{"formula": "TiPdGe", "sg": "P-62m", "xc": "DFT (r2SCAN)", "lattice constant a [Å]": 6.594, "cell length c [Å]": 3.715, "crystallographic density D_x [g/cm^3]": 8.080, "mean nearest-neighbor separation [Å]": 2.562, "measured": "a = 6.603, c = 3.7 Å (X-ray diffraction)"}
{"formula": "AlS₆ScY₂", "sg": "R3", "xc": "DFT (LDA)", "theoretical band gap E_g [eV]": 1.8}
{"formula": "BaCa₂PtY", "sg": "P4/mmm", "xc": "r²SCAN-L", "ΔH_f [eV/atom]": -0.5}
{"formula": "Ga₅IrTi", "sg": "P4/mmm", "xc": "r²SCAN+SOC", "cell volume per atom [Å³/atom]": 16}
{"formula": "Cd₂Nb₂S₇", "sg": "C2/m", "xc": "DFT (r2SCAN)", "cell volume per atom [Å³/atom]": 27}
{"formula": "Bi₅O₁₂SbW", "sg": "P1", "case": "(010) biaxial strain, ε = +1.5%", "xc": "DFT-PBEsol", "lowest optical phonon frequency at Γ (imaginary shown as negative) [cm^-1]": 59.08, "mean electronic dielectric constant ε_∞": 6.821, "mean long-wavelength refractive index": 2.612}
{"formula": "MgPbS₄Sr₂", "sg": "P2/m", "xc": "rev-vdW-DF2", "remark": "doubtful: it includes the strain energy of another functional's geometry", "ΔH_f [eV/atom]": -1.7}
{"formula": "Ag₂CaGeS₄", "sg": "I222", "xc": "DFT (r2SCAN)", "remark": "without LO-TO splitting", "top zone-centre optical mode [cm^-1]": 386}
{"formula": "GeK₄P₄Si", "sg": "I222", "case": "uniaxially strained by -2% along [001]", "xc": "DFT-PBEsol", "static dielectric constant": 11}
{"formula": "Cs2SeF2Cl4", "sg": "I4/mmm", "case": "+2.25% uniaxial strain along [110], other dimensions held", "xc": "DFT-PBEsol", "remark": "without LO-TO splitting", "top zone-centre optical mode [cm^-1]": 450}
{"formula": "Cu2Al2SeSTe2", "sg": "C2", "xc": "r²SCAN+D3(BJ)-ATM", "hole effective mass m_h* harmonically averaged over directions [m₀]": 0.398}
{"formula": "InTe", "sg": "C2/m", "xc": "vdW-DF2", "cell volume per atom [Å³/atom]": 42, "measured": "InTe (Fm-3m): volume = 29.22 Å³/atom (diffraction)"}
{"formula": "Li2Ni4AsP3", "sg": "Amm2", "xc": "DFT (r2SCAN)", "ΔH_f [eV/atom]": -0.6}
{"formula": "TaNbMo3", "sg": "I4mm", "xc": "DFT (r2SCAN)", "phonon-limited basal-plane resistivity at room temperature [μΩ·cm]": 5.415, "c-axis electron-phonon resistivity at room temperature [μΩ·cm]": 7.241, "e-ph coupling constant": 0.312, "mean free path of electrons at room temperature [nm]": 15.45}
{"formula": "Al₂FeIr₂PtTi₂", "sg": "P4̄m2", "xc": "DFT (r2SCAN)", "crystallographic density D_x [g/cm^3]": 11.65, "mean nearest-neighbor separation [Å]": 2.605, "lattice constant a [Å]": 4.121, "cell length c [Å]": 6.589, "average distance from the Pt site to its 14 nearest neighbors [Å]": 2.839}
{"formula": "Ca₂Ge₂NiPt", "sg": "P4̄m2", "xc": "HISS", "theoretical band gap E_g [eV]": 0.0}
{"formula": "AlScZr", "sg": "P4/nmm", "xc": "SevenNet-l3i5 (machine-learned potential)", "lowest optical phonon frequency at Γ (imaginary shown as negative) [cm^-1]": 68.74}
{"formula": "HfPd", "sg": "P4/nmm", "xc": "DFT (r2SCAN)", "remark": "doubtful", "average Fermi velocity [10⁵ m/s]": 2.689}
{"formula": "ordered In₀.₂Ga₀.₈P", "sg": "Imm2", "xc": "hybrid DFT (HSE06)", "theoretical band gap E_g [eV]": 2.2}
{"formula": "KLuPo₂", "sg": "P6₃/mmc", "xc": "PET-MAD-S 1.6 (machine-learned potential)", "Hill shear modulus [GPa]": 19.76, "Hill-averaged Young's modulus [GPa]": 48.53, "second-order elastic constant C11 [GPa]": 63.23, "second-order elastic constant C12 [GPa]": 18.25, "second-order elastic constant C13 [GPa]": 14.03, "second-order elastic constant C33 [GPa]": 50.72}
{"formula": "SrAs2O6", "sg": "C2/m", "case": "on the lattice of SrV2O6", "xc": "r²SCAN+D3(BJ)-ATM", "lowest optical phonon frequency at Γ (imaginary shown as negative) [cm^-1]": 78.96, "mean electronic dielectric constant ε_∞": 3.539, "mean long-wavelength refractive index": 1.881}
{"formula": "AlHf₂Si₂", "sg": "Immm", "case": "(010) biaxial strain, ε = +1.6%", "xc": "r²SCAN+SOC", "N(E) within ~0.2 eV of E_F [states/eV per atom]": 0.398, "strain energy per atom [meV atom⁻¹]": 6.817, "mean in-plane stress σ_∥ (positive = tensile) [GPa]": 3.947}
{"formula": "Hf2Cr3Mn", "sg": "R-3m", "case": "+1.2% uniaxial strain along [11-20]", "xc": "DFT-PBEsol", "lowest optical phonon frequency at Γ (imaginary shown as negative) [cm^-1]": 158.1}
{"formula": "AuCs₃K₂Sb₂", "sg": "R3̄m", "case": "(0001) biaxial strain, ε = +2.4%", "xc": "optB88-vdW", "strain energy per atom [meV atom⁻¹]": 5.881, "mean in-plane stress σ_∥ (positive = tensile) [GPa]": 0.891}